Compound & Symmetry & Method & Calculated minimum direct band gap [eV] & experiment \\
\hline
ZrGeSi4N8 & R3m & HSE06@PBE & 2.626 & - \\
rock-salt RbH & Fm$\bar{3}$m, #225 & GW (G0W0@PBE) & 5.216 & optical gap = 4.91 eV (at an unstated temperature, by optical transmission) \\